Calculated properties

Task: estimate the MS2 result for Zn3STe2 (space group I4/mmm).
Answer: calculated E_gap 0.00 eV

Q: What does r2SCAN+rVV10 give for trigonal CaAl2Si2 (space group P-3m1, #164)?
A: The calculated E_gap is 0.00 eV.
Measurements on it find a band gap of 0 eV (CaAl2Si2 type, a metal, no gap).

Task: estimate the HSE06@PBE result for rhombohedral Al3NO3 (space group R-3m, #166) (+2% uniaxial deformation along [0001], cell otherwise fixed).
Answer: calculated E_gap 5.63 eV

Task: estimate the RPBE result for YZnSn (space group Imma) (on the lattice of YZnPb).
Answer: calculated E_gap 0.00 eV

Q: What does PBE+D3 give for monoclinic Zn2As3I (space group C2/c, #15) (-0.75% uniaxial strain parallel to [010])?
A: The calculated E_gap is 0.97 eV.

Q: What does optB86b-vdW give for hexagonal tungsten monophosphide (space group P63/mmc, #194) (under a pressure of 2.5 GPa, initially wurtzite-type)?
A: The calculated E_gap is 0.00 eV.
Measurements on WP (B31, Pnma) at ambient pressure find a band gap of 0 eV (a metal, no gap).

Q: What does HSE06@PBE give for rhombohedral Zn2HfSnO6 (space group R3, #146) (pressurized to 16 GPa)?
A: The calculated E_gap is 5.06 eV.

Q: What does GGA-PBE give for half-Heusler ScNiBi (under biaxial strain of -2.4% in the (001) plane, other dimensions fixed)?
A: The calculated E_gap is 0.15 eV.

Task: estimate the r²SCAN result for monoclinic ordered Al0.5Ga0.5As (space group Pm, #6).
Answer: calculated E_gap 1.35 eV

Q: What does LDA give for orthorhombic Li3PS2Se2 (space group Fmm2, #42) (remark: doubtful: it relaxed to a cell whose proportions differ from the given one's by over 8%)?
A: The calculated E_gap is 1.25 eV.

Q: What does HSE give for monoclinic TaNbSe5 (space group Pm, #6)?
A: The calculated E_gap is 0.00 eV.

Q: What does HSE03 give for orthorhombic GaB3N2Sb2 (space group Pmm2, #25)?
A: The calculated E_gap is 0.00 eV.

Task: estimate the HSE03 result for a sheet of Bi2SSeTe.
Answer: calculated E_gap 1.58 eV

Task: estimate the WC result for orthorhombic ordered Ge0.5Si0.5O2 (space group Cmmm, #65) (+3% uniaxial strain parallel to [100]).
Answer: calculated E_gap 2.98 eV

Q: What does GGA-PBE give for hexagonal ordered W0.5Mo0.5Te2 (space group P-6m2, #187)?
A: The calculated E_gap is 0.74 eV.

Q: What does HSE give for CdHgZnSe3 (space group Imm2) (on the lattice of CdHgZnS3)?
A: The calculated E_gap is 1.51 eV.

Task: estimate the GGA-PBE result for orthorhombic zinc indium selenide (space group Aem2, #39).
Answer: calculated E_gap 0.95 eV
As measured, ZnIn2Se4 (thiogallate, I-4) has a band gap of 1.74 eV (300 K, indirect, optical).

Q: What does HSE06@PBE give for cubic ordered Ge2.5Si0.5N4 (space group F-43m, #216) (+1% uniaxial strain parallel to [001])?
A: The calculated E_gap is 2.94 eV.

Q: What does LDA give for orthorhombic W3ZrSe8 (space group Pmm2, #25)?
A: The calculated E_gap is 0.00 eV.

Task: estimate the LDA result for hexagonal ordered In0.25Ga0.25Al0.5N (space group P-6m2, #187).
Answer: calculated E_gap 1.32 eV

Task: estimate the vdW-DF-cx result for monoclinic GaIn2BN4 (space group Pm, #6).
Answer: calculated E_gap 0.50 eV

Q: What does LDA give for trigonal ordered In0.5Ga0.5CuO2 (space group P-3m1, #164)?
A: The calculated E_gap is 0.48 eV.

Q: What does HSE03 give for GaSc4N5 (space group I4/m) (on the lattice of InSc4N5)?
A: The calculated E_gap is 1.50 eV.

Q: What does GGA-PBEsol give for trigonal WNbC (space group P3m1, #156) (constrained to the TaNbC lattice)?
A: The calculated E_gap is 0.00 eV.

Task: estimate the GLLB-SC result for cubic barium tin oxide (+1% uniaxial deformation along [111], cell otherwise fixed).
Answer: calculated E_gap 2.80 eV
In experiments on unstrained BaSnO3 (perovskite, Pm-3m), the band gap is 3.1 eV.

Task: estimate the rev-vdW-DF2 result for rhombohedral PbSiAs2 (space group R3m, #160) (pressurized to 6 GPa).
Answer: calculated E_gap 0.00 eV

Q: What does HSE give for triclinic InGaAl2S5O (space group P1, #1) (-1.5% (001) biaxial strain)?
A: The calculated E_gap is 2.60 eV.

Task: estimate the LDA result for CaHf2O5 (space group Cmcm) (+1.5% biaxial strain in the (001) plane, other dimensions held).
Answer: calculated E_gap 4.56 eV

Q: What does r2SCAN+rVV10 give for trigonal ordered HfS0.5Se1.5 (space group P-3m1, #164) (P-3m1 chemical order, 25% hetero-pairs)?
A: The calculated E_gap is 0.57 eV.
In experiments on HfS0.5Se1.5 (alloy, P-3m1), the band gap is 1.35 eV (300 K, optical absorption edge).

Task: estimate the r²SCAN result for Ta2Nb3C5 (space group Immm) (+1.5% uniaxial strain along [100]).
Answer: calculated E_gap 0.00 eV

Q: What does PBE+D3(BJ) give for Pt3S2Se4 (space group C2/m) (-0.8% biaxial strain in the (001) plane)?
A: The calculated E_gap is 0.00 eV.

Task: estimate the GW (G₀W₀@PBE) result for hexagonal InGaO3 (+2% (0001) biaxial strain).
Answer: calculated E_gap 2.64 eV
In experiments on unstrained InGaO3 (β-Ga2O3 type, C2/m), the band gap is 3.3 eV (approximate).